Simulation summary

[r2SCAN+rVV10] Ba5Sn3O (space group I4/mcm): net moment = 0.20 μB/atom
[DFT (r2SCAN)] K2PtC2 (space group P-3m1): bulk modulus = 43 GPa
[r2SCAN+rVV10] SbTeSe (space group C2/m), (20-1) face: surface energy = 0.22 J/m2
[DFT (r2SCAN)] MgHf3Zn2Al18 (space group Pmmm): energy of formation = -0.20 eV/atom
[r2SCAN+U] Cu3TiO4 (space group P2/m): density = 5.45 g/cm³, energy above competing phases = 40 meV/atom
[DFT (r2SCAN)] Lu2CuAl3 (space group R-3m): net moment = 0.00 μB/atom
[DFT (r2SCAN)] HgPtS2 (space group P21/c): energy of formation = -0.38 eV/atom
[DFT (r2SCAN)] CaCuAl (space group Imma): density = 3.82 g/cm³, energy above competing phases = 35 meV/atom, cohesive energy = 3.45 eV/atom, states at Fermi level = 0.40 per eV per atom
[hybrid DFT (HSE06)] Cs6Tl2YTe4F23 (space group P2/m): calculated least direct gap = 3.14 eV
[DFT (r2SCAN)] Mg2Si2As3P (space group C2), (30-1) face: surface energy = 0.78 J/m2
[hybrid DFT (HSE06)] Li2Mg3Ge2Se8 (space group Pc): calculated least direct gap = 2.75 eV, calculated band gap with spin-orbit coupling = 2.66 eV
[DFT (r2SCAN)] LaIn3S6 (space group P21/m), (10-1) face: surface energy = 0.17 J/m2
[DFT (r2SCAN)] CuCd15Ge15BiAs32 (space group P-4): shear modulus = 30 GPa, Young's modulus = 78 GPa
[DFT (r2SCAN)] InSe (space group Pnnm), (110) face (remark: perhaps lowered by a distortion): surface energy = 0.39 J/m2
[DFT (r2SCAN)] BaMn4FeGe2Sb (space group P4/mmm): shear modulus = 37 GPa, Young's modulus = 93 GPa
[DFT (r2SCAN)] L12 Mn3Ir (space group Pm-3m): volume = 13.9 Å³/atom
[r2SCAN+rVV10] KBaHgS2F (space group Pmmn): net moment = 0.00 μB/atom
[DFT (r2SCAN)] Ir4Sn5 (space group P-4c2), (103) face: surface energy = 1.36 J/m2
[DFT (r2SCAN)] Ag3Cu4O8 (space group P-1), (201) face: surface energy = 0.48 J/m2
[r2SCAN+U] Y2NiMnO6 (space group P21/c): volume = 10.8 Å³/atom
[DFT (r2SCAN)] BeAl2ThN4 (space group I-42m): volume = 11.8 Å³/atom
[DFT (PBEsol)] rhombohedral LaAlO3 (space group R-3c), face: (0 1 2): mean surface energy of the equilibrium shape = 1.46 J/m², share of the equilibrium shape on its main form of face = 34 %, flatness of the equilibrium shape = 1, elongation of the equilibrium shape = 1, sphericity of the equilibrium shape = 0.95, formation energy of a 5 nm particle = -3.275 eV per atom
[hybrid DFT (HSE06)] MgAl2GeO6 (space group R-3): calculated band gap = 5.10 eV
[DFT (r2SCAN)] Ni3RhPt2 (space group Cmmm): calculated band gap = 0.00 eV
[DFT (r2SCAN)] CaCoSi2 (space group Cmcm): net moment = 0.00 μB/atom
[r2SCANh] Sb2O3 (space group Pccn): calculated least direct gap = 3.26 eV, calculated band gap with spin-orbit coupling = 3.25 eV, density = 5.67 g/cm³, energy above competing phases = 8 meV/atom; vs experiment: band gap = 3.32 eV (powder, UV-Vis diffuse reflectance), density = 5.67 g/cm³ (valentinite, listed as specific gravity)
[DFT (r2SCAN)] Ca3Zn4Ga7 (space group Immm): bulk modulus = 61 GPa
[rev-vdW-DF2] Sr4Nd4Ga3AlO16 (space group P1): energy of formation = -2.97 eV/atom
[DFT (r2SCAN)] thortveitite-type Zn2V2O7: density = 4.30 g/cm³, energy above competing phases = 23 meV/atom, cohesive energy = 5.15 eV/atom
[r2SCAN+rVV10] RaLa24As23 (space group C2): volume = 27.9 Å³/atom
[DFT (r2SCAN)] HoCuIn (space group P-62m) (remark: 4f moments left out): net moment = 0.00 μB/atom
[DFT-LDA] YPdPt2 (space group P4/mmm): bulk modulus = 195 GPa